With MACE-MPA-0 (machine-learned potential), we obtain for Ni1 Pd1 Ru2 Sn4 Ta4 in I-4 a mean atomic volume of 19.3 Å3/atom.

With SCAN, we obtain for LaIr2Sn2 in I4/mmm (remark: doubtful: it includes the strain energy of another functional's geometry) a formation energy of -0.57 eV/atom.

Calculations on Ba1 Ni2 Si1 in Pmmn with r²SCAN yield a calculated band-gap energy of 0.00 eV.

Calculations on CoPd2NiSi4 in Pm (-1% biaxial strain in the (001) plane) with LAK yield a DOS within ~0.4 eV of EF of 0.261 states/eV per atom.

With MGGAC, we obtain for Ca4Bi2O in I4/mmm (+1.5% uniaxial strain along [100], other dimensions held) a calculated min. direct gap of 1.798 eV.

With r²SCAN, we obtain for Au1 Cs1 Hg1 Se2 in Cmme (keeping the CsAuHgS2 lattice) an average nearest-neighbor distance of 2.703 Å and an average distance from the Se site to its first coordination shell of 2.410 Å.

Calculations on Hf1 V5 in Cmmm with WC yield a DOS within ~0.2 eV of EF of 1.715 states/eV per atom.

With r²SCAN, we obtain for Mg3PtAg2 in P4/mmm a mean atomic volume of 17.1 Å3/atom.

Calculations on Au5 Mn1 Sb1 in P4/mmm with GGA-PBEsol yield a softest optical mode frequency at q = 0 (negative if unstable) of 49.27 cm^-1.

Calculations on Cd5 O1 Te4 in I-4m2 (under an applied pressure of 2 GPa) with GGA-PBEsol yield a calculated band-gap energy of 0.48 eV.

Calculations on Ca2 Ge3 Pd4 Sc1 in P-4m2 with GGA-PBEsol yield a bulk modulus of 99 GPa.

Calculations on C1 Sc1 Te1 Y1 in P6_3mc with r²SCAN yield a C33 of 193.4 GPa, a C44 of 70.63 GPa, a Poisson's ratio (Voigt–Reuss–Hill average) of 0.245, a longitudinal wave speed cL in a polycrystal of 5.638 km s⁻¹, a shear sound speed (polycrystalline) of 3.274 km s⁻¹ and a Debye temperature (elastic) of 396.2 K.

Calculations on cobaltic oxide in Cmcm with GGA-PBEsol (remark: not the ground state) yield a DOS within ~0.2 eV of EF of 1.007 states/eV per atom, a spin polarisation of the electronic states near the Fermi level of -31.95 % and a highest spin moment of any atom of 2.535 Bohr magnetons.

Calculations on Ge2 Nb3 Sn2 Ti1 in P3m1 with GGA-PBEsol yield a softest optical mode frequency at q = 0 (negative if unstable) of 90.12 cm^-1.

With r²SCAN, we obtain for Fe2AlB2 MAB phase a length of lattice vector a of 2.892 Å, a unit-cell parameter b of 10.94 Å, a unit-cell parameter c of 2.865 Å, a density of 5.875 g/cm^3, an average nearest-neighbor distance of 2.000 Å and a shortest center-to-vertex distance in the B coordination polyhedron of 1.740 Å. As measured, it has a = 2.926, b = 11.025, c = 2.871 Å (orthorhombic AlFe2B2 type, 300 K, X-ray powder diffraction, on the paper's own axes).

Calculations on Se4 Sn1 Ta2 in C2/m with BEEF-vdW (remark: doubtful: it includes the strain energy of another functional's geometry) yield a formation energy of -0.58 eV/atom.

Calculations on Ag2 K1 O4 P1 in I-42m with MACE-MPA-0 (machine-learned potential) yield a formation energy of -1.60 eV/atom.

With EAM (force field), we obtain for Al5 Mo1 in R-3c a relative energy vs. the P321 polymorph of 0.00 meV per atom.

With OFR2, we obtain for NbMoCu3Al3 in Pmm2 a DOS within ~0.2 eV of EF of 0.565 states/eV per atom.

With rev-vdW-DF2, we obtain for beta-PbO in Pbcm (remark: doubtful) a hole eff. mass (directional harmonic avg.) of 2.205 m_e.

Calculations on Cl6 Ga1 Y1 in R-3 with optB88-vdW yield an electron effective mass m* of 0.94 m_e.

Calculations on Cd5 Hg1 S3 Se2 Te1 in Cm (ε_biax = -2.4% in the (001) plane, all other strains zero) with SevenNet-0 (machine-learned potential) yield an energy difference ΔE with respect to the unstrained lattice of 10.46 meV per atom and an average in-plane stress (tensile positive) of -2.537 GPa.

With rVV10, we obtain for C2H7N3O2 in P-1 (at 1 GPa) an electron effective mass m* of 3.10 m_e.

Calculations on B1 Mo1 W1 in P4/mbm with HISS yield a mean atomic volume of 12.0 Å3/atom.